{"formula": "sodium magnesium fluoride Na₂MgF₄", "sg": "Pbam", "xc": "DFT-r2SCAN", "volume [Å³/atom]": 12}
{"formula": "strontium oxide SrO₂", "sg": "Immm", "xc": "DFT-r2SCAN", "volume [Å³/atom]": 15, "measured": "SrO2 (I4/mmm): volume 13.76 Å³/atom (diffraction)"}
{"formula": "TbPdAs2", "sg": "P4/nmm", "xc": "DFT-r2SCAN", "volume [Å³/atom]": 20}
{"formula": "Sc₃B₄O", "sg": "P6̄m2", "xc": "DFT-r2SCAN", "volume [Å³/atom]": 10}
{"formula": "cobalt iron silicide Co₂FeSi", "sg": "Fm3̄m", "xc": "DFT-r2SCAN", "volume [Å³/atom]": 11}
{"formula": "intermetallic KMn₃", "sg": "P6₃/mmc", "xc": "DFT-r2SCAN", "volume [Å³/atom]": 29}
{"formula": "thallium lutetium scandium telluride Tl₂LuSc₅Te₁₀", "sg": "Pm", "xc": "DFT-HSE06", "volume [Å³/atom]": 33}
{"formula": "intermetallic AcPb₃", "sg": "R3̄m", "xc": "DFT-r2SCAN", "volume [Å³/atom]": 32}